Computed values

ordered Sn0.3Ge0.4Si0.3 [Cm], neutral silicon vacancy (next to 1 Ge and 3 Si), 30-site supercell by r²SCAN → average outward displacement of the defect's nearest neighbors -0.530 Å, maximum host-atom displacement 2.098 Å
3R-molybdenum disulfide [R3m], nanosheet, number of layers: 1 by r²SCAN → ionization potential 6.1 eV; vs experiment: MoS2 (2H monolayer, P63/mmc): ionisation energy = 6.02 eV (monolayer, UPS)
ScGaAlN3 [I4mm], (110) surface, 6.5 Å film by PBEsol → EA 2.7 eV
MgCdTe2 [R3m], Zn substituting for Mg, under -2% of biaxial strain in the (0001) plane ({111} on the underlying cubic axes), 1 in 7 by PBEsol → cell parameter a 4.487 Å, cell length c 22.55 Å, average distance from the impurity site to the 4 nearest atoms 2.637 Å, volumetric strain based on volume per atom -0.790 %
In3Sr [P63/mmc] by PBE (remark: doubtful: it includes the strain energy of another functional's geometry) → heat of formation -0.3 eV per atom
Pb3Sn2Se5 [C2/m] by LAK → calculated band-gap energy 0.5 eV
skippenite (Bi2Se2Te) [R-3m], germanium substitutional on bismuth, on 1 of 14 sublattice sites by PBE+D3(BJ) (remark: doubtful) → net spin magnetic moment per cell 0.213 μ_B, maximum site-projected spin moment 0.026 μ_B
Os [P63/mmc], neutral H interstitial, 36-atom cell, from the pure elements by PBE → defect formation enthalpy ΔHf 0.8 eV
PtCuAsS2 [Cmc21], nickel substitutional on platinum, on 1 of 6 sublattice sites by revPBE (remark: doubtful: it includes the strain energy of another functional's geometry) → ΔE_sub 0.6 eV
SnSSe [P3m1], nanosheet, 3 ML by LDA (remark: doubtful) → EA 5.4 eV
Mg2Li3NiIn2 [P-4m2] by SevenNet-l3i5 (machine-learned potential) → incompressibility 41 GPa
MoP [P63/mmc] by PBEsol → cell parameter a 3.195 Å, cell length c 6.402 Å, mass density 7.446 g cm⁻³, mean nearest-neighbor separation 2.442 Å, smallest interatomic separation 2.442 Å; vs experiment: MoP (P-6m2): density = 7.2 g/cm³ (X-ray)
(0001) corundum-type rhodium(III) oxide surface, 9.2 Å thick film by optB88-vdW → specific surface energy 1.6 J/m²
RbO3Cl [R3m], neutral chlorine vacancy, 35-site supercell by PBE → net spin magnetic moment per cell 1.001 μ_B, maximum site-projected spin moment 0.337 μ_B
(11-20) ordered Cd0.5Zn0.5Se surface [P3m1], 4.1 Å thick film by r2SCAN+D4 (remark: doubtful: it includes the strain energy of another functional's geometry) → specific surface energy 0.4 J/m²
BiSb (bismuth antimonide) [R3m], (11-20) surface plane, 6.7 Å thick film by LAK (remark: doubtful: it includes the strain energy of another functional's geometry) → specific surface energy 0.3 J/m²
ScGe2SbSe5 [P3m1], nanosheet, 2 ML by rev-vdW-DF2 (remark: doubtful) → WF 4.2 eV
(110) Ni2CuAl surface [Pmm2], 8.3 Å thick film by PBEsol → WF 4.9 eV
(110) ordered Na0.5Li0.5O2 surface [P2/m], 7.6 Å thick film by PBEsol → WF 4.8 eV
Si6Ge3CSn2 [Cm] by PBE (remark: doubtful: the cell and its end members may not have kept one structure) → energy of mixing ΔE_mix (reference states: Si3Ge2Sn and Si3C2Sn, both in space group Cm) 56.91 meV atom⁻¹
SnSi4C3Ge2 [Cm], boron substitutional on silicon (site 4 of 4), on 1 of 12 sublattice sites by GFN1-xTB (tight binding) → density of electronic states g(E) within roughly 0.4 eV on either side of the Fermi level 0.101 states/eV per atom
alpha-tin monoxide, nanosheet, number of layers: 1 by PBE+D3(BJ) → EA 2.4 eV; vs experiment: SnO (P4/nmm): electron affinity = 3.8 eV (printed film about 4 nm thick, UPS)
Ni2In3, (0001) film, about 10 Å thick, with Au for the outermost In by PBEsol (remark: doubtful) → dNN between a substituted site and the rest of the film 2.525 Å
(110) zinc-blende aluminum phosphide surface, 11.7 Å thick film by TPSS → EA 4.4 eV
(100) rutile-type silica surface, 8.4 Å thick film by PBEsol → ionization potential 8.7 eV; vs experiment: SiO2 (amorphous): ionisation energy = 9.4 eV
ScIn2Al3N6 [Cm] by SCAN → electron effective mass m* 0.25 mₑ
ordered Si0.5Ge0.5 [Fmmm] by PBEsol (remark: doubtful) → density of electronic states g(E) within roughly 0.4 eV on either side of the Fermi level 0.350 states/eV per atom
LiRuF6 [R-3] by PBE → maximum site-projected spin moment 2.088 μ_B
NbC (niobium carbide) [P63/mmc] by PET-MAD-S 1.6 (machine-learned potential) → heat of formation -0.6 eV per atom; vs experiment: NbC (Fm-3m): formation enthalpy = -138.9 kJ/mol (298 K)
ordered Si0.125Ge0.875 [Amm2], aluminum substitutional on germanium (site 4 of 5), on 1 of 28 sublattice sites by PBEsol → ΔE_sub 0.3 eV
zinc-blende tin carbide [F-43m] by HSE06@PBE → calculated band-gap energy 1.4 eV
(010) NbWMo surface [Fmm2], 9.0 Å thick film by r²SCAN → specific surface energy 2.9 J/m²